TiNb$_2$Ru$_2$N$_5$ (P3m1) by hybrid DFT (HSE06) (remark: doubtful: it includes the strain energy of another functional's geometry) => E$_f$ -0.34 eV per atom
Mg$_2$Cd$_2$HgSe$_5$ (Imm2) by MACE-MPA-0 (machine-learned potential) => E$_f$ -0.79 eV per atom
B11 TiAu (P4/nmm), +0.8% uniaxial strain along [001] by DFT (LDA) => DOS near E$_F$ (about ±0.2 eV) 0.539 states/eV per atom, mean Fermi speed 4.202 10⁵ m/s
K$_2$SrSnS$_4$ (I$\bar{4}$2m) by HSEsol => theoretical direct gap E$_g$,dir 3.427 eV
RbIrS$_2$ (R$\bar{3}$m) by vdW-DF-cx => lowest Γ-point phonon frequency excluding acoustic modes (imaginary reported as negative) 86.29 cm^-1
HfRh (Pmma) by DFT (PBEsol) => V/N 16.9 A^3/atom [lab value: HfRh (Pm-3m): volume = 16.80 Å³/atom (diffraction)]
Ca$_2$VO$_3$ (Immm) by DFT (r2SCAN) (remark: doubtful) => harmonic mean of the directional hole effective masses 4.956 m_e
MgTiCuZn (F-43m), at 5 GPa by DFT (PBEsol) (remark: without LO-TO splitting) => maximum zone-center phonon frequency (no LO-TO splitting) 312 cm^-1
Cu$_2$SiSe$_3$ (Imm2), at 0.5 GPa by PET-OMat-S (machine-learned potential) (remark: without LO-TO splitting) => maximum zone-center phonon frequency (no LO-TO splitting) 409 cm^-1
Ba4Mg4CuAg3 (I4mm) by PET-MAD-S 1.6 (machine-learned potential) => elastic Debye temperature θ$_D$ 158.5 K
Ca$_2$MoO$_5$ (C2) by HSEsol => lowest Γ-point phonon frequency excluding acoustic modes (imaginary reported as negative) 168.0 cm^-1
NaAg2ScCl6 (R-3), +2% uniaxial strain along [1-100], other dimensions held by hybrid DFT (HSE06) (remark: doubtful: the cell may not be fully relaxed) => theoretical band gap E$_g$ 4.65 eV
Mg$_2$AgAlSe$_4$ (I$\bar{4}$2m), +2.4% biaxial strain in the (001) plane, other dimensions held by hybrid DFT (HSE06) => theoretical band gap E$_g$ 2.64 eV
AlB$_4$P$_4$Sb (I$\bar{4}$) by DFT (PBEsol) => theoretical direct gap E$_g$,dir 1.589 eV
Li$_6$S$_2$Se (I4/mmm), +0.75% biaxial strain in the (001) plane by DFT (PBEsol) (remark: without LO-TO splitting) => maximum zone-center phonon frequency (no LO-TO splitting) 475 cm^-1
trigonal barium silicide, -0.75% biaxial strain in the (10-10) plane by DFT (r2SCAN) (remark: without LO-TO splitting) => maximum zone-center phonon frequency (no LO-TO splitting) 409 cm^-1 [lab value: BaSi2 (orthorhombic, Pnma): highest zone-centre phonon = 486 cm⁻¹ (film, Raman microscopy)]